Q: What does r²SCAN give for Ga<sub>5</sub>AlN<sub>4</sub>As<sub>2</sub> [Cm, No. 8]?
A: The density of states within about 0.4 eV of the Fermi level is 0.040 states/eV per atom.

Task: estimate the HSE06 result for NbPd<sub>6</sub>Cu [Amm2, No. 38] (biaxial ε<sub>∥</sub> = +1%, (010) plane).
Answer: calculated band gap 0.00 eV

Task: estimate the PBEsol result for Mn<sub>2</sub>Hf<sub>3</sub>Si<sub>4</sub> [C2/m, No. 12] (biaxial ε<sub>∥</sub> = +1.5%, (001) plane).
Answer: density of states within about 0.2 eV of the Fermi level 0.568 states/eV per atom, energy relative to the unstrained cell 7.190 meV/atom and mean in-plane stress, positive in tension 5.030 GPa

Task: estimate the optB88-vdW result for TaSSe [R3m] (on the lattice of ReSSe).
Answer: density of states within about 0.2 eV of the Fermi level 0.842 states/eV per atom and mean Fermi velocity 2.472 10⁵ m/s

Task: estimate the LDA result for AgPdSn [F-43m, No. 216].
Answer: lowest optical phonon at the zone centre (negative if imaginary) 136.8 cm⁻¹

Q: What does HSEsol give for BaMg<sub>2</sub>Ge<sub>2</sub> [I4/mmm, No. 139]?
A: The density of states within about 0.2 eV of the Fermi level is 0.192 states/eV per atom.

Task: estimate the PBEsol result for NiAgPd<sub>2</sub>Al<sub>2</sub> [P3m1, No. 156].
Answer: calculated band gap 0.00 eV

Q: What does HSEsol give for MgZnS<sub>2</sub> [P3m1, No. 156]?
A: The mean electron effective mass is 0.22 m_e.

Q: What does HSE06 give for Mg<sub>2</sub>Y<sub>6</sub>N [Fm-3m, No. 225] (remark: without LO-TO splitting)?
A: The highest zone-center phonon frequency is 320 cm-1.

Task: estimate the PBEsol result for FeV<sub>2</sub>S<sub>4</sub> [C2/m, No. 12].
Answer: net magnetic moment 0.09 μB/atom

Q: What does r²SCAN give for Al<sub>6</sub>Si<sub>5</sub> [R-3c, No. 167] (in the unit cell of Al<sub>6</sub>Ge<sub>5</sub>)?
A: The elastic Debye temperature is 565.3 K.

Task: estimate the PET-OMat-S (machine-learned potential) result for RbPrS<sub>2</sub> [R-3m, No. 166] (biaxial ε<sub>∥</sub> = +0.75%, (0001) plane).
Answer: energy relative to the unstrained cell 0.902 meV/atom and mean in-plane stress, positive in tension 0.632 GPa

Q: What does PBEsol give for Mg3CdHgSeTe4 [Cm]?
A: The bulk modulus is 39 GPa.

Task: estimate the r²SCAN result for CdPbSeTe [P4/nmm, No. 129].
Answer: lattice constant a 4.469 Å, lattice constant c 11.88 Å, density 7.370 g/cm³, mean distance to the nearest neighbour 2.779 Å, shortest distance from Se to its first shell of neighbours 2.653 Å and longest distance from Se to its first shell of neighbours 3.160 Å

Q: What does PBEsol give for monoclinic ScOF [P21/c] (+2% biaxial strain in the (001) plane)?
A: The volume is 11.6 Å³/atom.
In the lab, unstrained ScOF (P21/c) shows a volume of 11.46 Å³/atom (diffraction).

Q: What does HSE06 give for BaLuTe<sub>2</sub>Cl [P4/mmm, No. 123]?
A: The elastic constant C33 is 102.1 GPa, the elastic constant C44 is 13.94 GPa, the Poisson's ratio (Hill average) is 0.275, the longitudinal speed of sound in a polycrystal is 3.567 km/s, the transverse speed of sound in a polycrystal is 1.988 km/s and the elastic Debye temperature is 200.8 K.

Q: What does LDA give for Hf<sub>2</sub>GaN [R-3m, No. 166]?
A: The density of states within about 0.2 eV of the Fermi level is 0.351 states/eV per atom and the mean Fermi velocity is 5.154 10⁵ m/s.

Task: estimate the PET-OMAD-S+D3(BJ) (machine-learned potential) result for Ca2Al2Se3Te2 [P-3m1].
Answer: elastic constant C44 15.74 GPa and Poisson's ratio (Hill average) 0.294

Q: What does r²SCAN+D3(BJ) give for AsSbSeTe2 [R3m]?
A: The formation energy is -0.08 eV/atom.

Q: What does PBEsol give for MoNi<sub>2</sub>Cu [I4/mmm, No. 139] (in the unit cell of MoPd<sub>2</sub>Cu)?
A: The density of states within about 0.2 eV of the Fermi level is 1.305 states/eV per atom, the mean Fermi velocity is 1.685 10⁵ m/s and the largest spin moment on one atom is 0.000 μB.

Q: What does HSE06 give for LaCu<sub>5</sub> [F-43m, No. 216]?
A: The bulk modulus is 89 GPa.

Task: estimate the HSE06+D3 result for NS<sub>2</sub> [P-1, No. 2] (4.5 GPa).
Answer: calculated band gap 1.99 eV

Task: estimate the optPBE-vdW result for RhGa [P2<sub>1</sub>3, No. 198] ((001) biaxial strain, ε<sub>∥</sub> = +2%, ε<sub>⊥</sub> = 0).
Answer: energy relative to the unstrained cell 11.48 meV/atom and mean in-plane stress, positive in tension 6.400 GPa

Q: What does N12 give for La2Rh4PdBi3 [P-4m2]?
A: The formation energy is -0.56 eV/atom.

Task: estimate the r²SCAN result for BeHgZn₂Se₄ [R3m] (+1% uniaxial strain parallel to [0001]).
Answer: mean transverse strain -0.288 %

Task: estimate the r²SCAN result for BaMg<sub>2</sub>La [Fm-3m, No. 225] (remark: without LO-TO splitting).
Answer: highest zone-center phonon frequency 177 cm-1

Q: What does optB88-vdW give for Ta<sub>3</sub>WTi<sub>2</sub>C<sub>6</sub> [P-3m1, No. 164]?
A: The density of states within about 0.4 eV of the Fermi level is 0.333 states/eV per atom.

Task: estimate the PBEsol result for ZrRhGa [P-6m2, No. 187].
Answer: formation energy -0.76 eV/atom

Q: What does PBEsol give for Zr<sub>2</sub>PdAuGa<sub>2</sub> [P3m1, No. 156] (ordering with P3m1 symmetry, 25% of pairs unlike)?
A: The density is 10.04 g/cm³, the mean distance to the nearest neighbour is 2.678 Å, the lattice constant a is 4.449 Å and the lattice constant c is 24.14 Å.

Q: What does rVV10 give for GaNCl [C2/m, No. 12]?
A: The hole mass (harmonic mean over directions) is 0.894 m_e.

Q: What does LDA give for Cu<sub>2</sub>TlSe<sub>2</sub> [I4/mmm, No. 139] (remark: doubtful: it includes the strain energy of another functional's geometry)?
A: The formation energy is -0.19 eV/atom.
Experiment gives it a formation enthalpy of -118.6 kJ/mol, or -0.2459 eV/atom (298 K, EMF of cells with a Cu+ solid electrolyte).

Q: What does vdW-DF-C09 give for Ru<sub>2</sub>AgCu<sub>5</sub> [P3m1, No. 156] (remark: doubtful: it includes the strain energy of another functional's geometry)?
A: The formation energy is 0.26 eV/atom.